Simulation summary

PET-OMat-S (machine-learned potential) predicts that MgZn5P (space group P4/mmm) (remark: without LO-TO splitting) has a top zone-centre optical mode of 248 cm-1.
DFT (PBE) gives C15 ScAl2 (space group Fd-3m, #227) (remark: without LO-TO splitting) a top zone-centre optical mode of 473 cm-1.
MACE-MPA-0 (machine-learned potential) gives B3PAsSb (space group Imm2, #44) (remark: without LO-TO splitting) a top zone-centre optical mode of 529 cm-1.
DFT-LDA predicts that ordered In0.5Al0.5Sb0.25As0.75 (space group Pm, #6) (remark: without LO-TO splitting) has a top zone-centre optical mode of 356 cm-1.
DFT (PBE) predicts that hafnium germanate (space group P-4m2, #115) (remark: without LO-TO splitting) has a top zone-centre optical mode of 704 cm-1.
DFT (r2SCAN) predicts that ordered In0.75Ga0.25N (space group P3m1, #156) (same cell size and shape as In3ScN4) (remark: without LO-TO splitting) has a top zone-centre optical mode of 635 cm-1.
PET-OMat-S (machine-learned potential) predicts that B4NP2As (space group Amm2) (remark: without LO-TO splitting) has a top zone-centre optical mode of 906 cm-1.
DFT (PBE) gives beta-molybdenum digermanide (space group I4/mmm, #139) (under biaxial strain of -0.5% in the (001) plane) (remark: without LO-TO splitting) a top zone-centre optical mode of 247 cm-1.
PET-MAD-S 1.6 (machine-learned potential) gives ordered Sc0.5Al0.5N (space group P3m1, #156) (same cell size and shape as GaAlN2) (remark: without LO-TO splitting) a top zone-centre optical mode of 896 cm-1.
DFT (r2SCAN) predicts that TiSi2O6 (space group C2) (+1% biaxial strain in the (100) plane) (remark: without LO-TO splitting) has a top zone-centre optical mode of 1116 cm-1.
MACE-MPA-0 (machine-learned potential) predicts that a sheet of TaTe2 (remark: without LO-TO splitting) has a top zone-centre optical mode of 186 cm-1.
PET-OMat-S (machine-learned potential) predicts that CoRh (space group Cmcm, #63) (remark: not the ground state; without LO-TO splitting) has a top zone-centre optical mode of 289 cm-1.
DFT (PBE) gives ordered Ge0.75Si0.25 (space group P6_3mc, #186) (remark: without LO-TO splitting) a top zone-centre optical mode of 385 cm-1.
DFT (PBEsol) predicts that rock-salt silver(I) chloride (space group Fm-3m, #225) (same cell size and shape as AgBr) (remark: without LO-TO splitting) has a top zone-centre optical mode of 54 cm-1. Experiment gives unstrained AgCl (Fm-3m) a highest zone-centre phonon of 105 cm⁻¹ (290 K, far-infrared reflection).
DFT-LDA predicts that BAs (space group F-43m) (on the lattice of BP) (remark: without LO-TO splitting) has a top zone-centre optical mode of 823 cm-1. Experiment gives unstrained BAs (zinc blende, F-43m) a highest zone-centre phonon of 698 cm⁻¹ (single crystal, 294 K, Raman spectroscopy).
PET-MAD-S 1.6 (machine-learned potential) predicts that a 2D form of Sn3PbO4 (uniaxial ΔL/L0 = -1.6% along the in-plane direction orthogonal to a shortest lattice vector) (remark: without LO-TO splitting) has a top zone-centre optical mode of 557 cm-1.
PET-OMAD-S (machine-learned potential) gives ordered AlP0.5Sb0.5 (space group R3m, #160) (under biaxial strain of -1.6% in the (11-20) plane) (remark: without LO-TO splitting) a top zone-centre optical mode of 424 cm-1.
DFT (PBEsol) predicts that β-lithium aluminide (under biaxial strain of +1% in the (111) plane) (remark: without LO-TO splitting) has a top zone-centre optical mode of 374 cm-1.
AM05 gives NaCd3 (space group Pm-3m, #221) (remark: without LO-TO splitting) a top zone-centre optical mode of 219 cm-1.
DFT (PBE) gives scandium mononitride (space group P6_3mc, #186) (same cell size and shape as InN) (remark: without LO-TO splitting) a top zone-centre optical mode of 507 cm-1. As measured, ScN (Fm-3m) has a highest zone-centre phonon of 340.7 cm⁻¹ (film, spectroscopic ellipsometry).
PET-MAD-S 1.6 (machine-learned potential) predicts that tetragonal lanthanum niobate (remark: without LO-TO splitting) has a top zone-centre optical mode of 759 cm-1. Experimentally, LaNbO4 (C2/c) has a highest zone-centre phonon of 803 cm⁻¹ (at room temperature, by Raman spectroscopy, on a polycrystal).
MACE-MPA-0 (machine-learned potential) gives NbMnCoAl (space group F-43m, #216) (under biaxial strain of -1.5% in the (001) plane) (remark: without LO-TO splitting) a top zone-centre optical mode of 339 cm-1.
SevenNet-l3i5+D3(BJ) (machine-learned potential) gives K2Li2GeSe4 (space group Fddd, #70) (remark: without LO-TO splitting) a top zone-centre optical mode of 416 cm-1.
PET-OMAD-S (machine-learned potential) predicts that ordered Zr0.5Ti0.5O2 (space group Cmmm, #65) (+1.6% biaxial strain parallel to (100), zero out-of-plane strain) (remark: without LO-TO splitting) has a top zone-centre optical mode of 740 cm-1. Experiment gives unstrained Zr0.5Ti0.5O2 (zirconium titanate, Zr/Ti disordered, Pbcn) a highest zone-centre phonon of 790 cm⁻¹ (powder, Raman spectroscopy).
MACE-MPA-0 (machine-learned potential) gives a 2D form of HfSSe (+0.8% equibiaxial in-plane strain) (remark: without LO-TO splitting) a top zone-centre optical mode of 286 cm-1.
DFT (r2SCAN) gives In2GaSb2As (space group Imm2) (remark: without LO-TO splitting) a top zone-centre optical mode of 226 cm-1.
DFT (PBE) predicts that Ba4TlCdSn2 (space group R-3m) (on the lattice of Ba4HgCdSn2) (remark: without LO-TO splitting) has a top zone-centre optical mode of 90 cm-1.
rigid-ion Morse (force field) predicts that ordered Sn0.25Ge0.5Si0.25O2 (space group Immm, #71) (remark: without LO-TO splitting) has a top zone-centre optical mode of 1001 cm-1.
PET-MAD-S 1.6 (machine-learned potential) predicts that YAl2InN4 (space group P2/m, #10) (remark: without LO-TO splitting) has a top zone-centre optical mode of 686 cm-1.
GFN1-xTB (tight binding) predicts that hexagonal diamond Sn (space group P63/mmc) (remark: without LO-TO splitting) has a top zone-centre optical mode of 224 cm-1. Experimentally, Sn (β-Sn, I41/amd) has a highest zone-centre phonon of 132.5 cm⁻¹ (Γ5 mode, neutron scattering).
SevenNet-l3i5 (machine-learned potential) gives Ta4CN3 (space group Pm-3m) (remark: without LO-TO splitting) a top zone-centre optical mode of 541 cm-1.
SevenNet-l3i5 (machine-learned potential) gives TiIrCo2Si4 (space group Pm) (remark: without LO-TO splitting) a top zone-centre optical mode of 439 cm-1.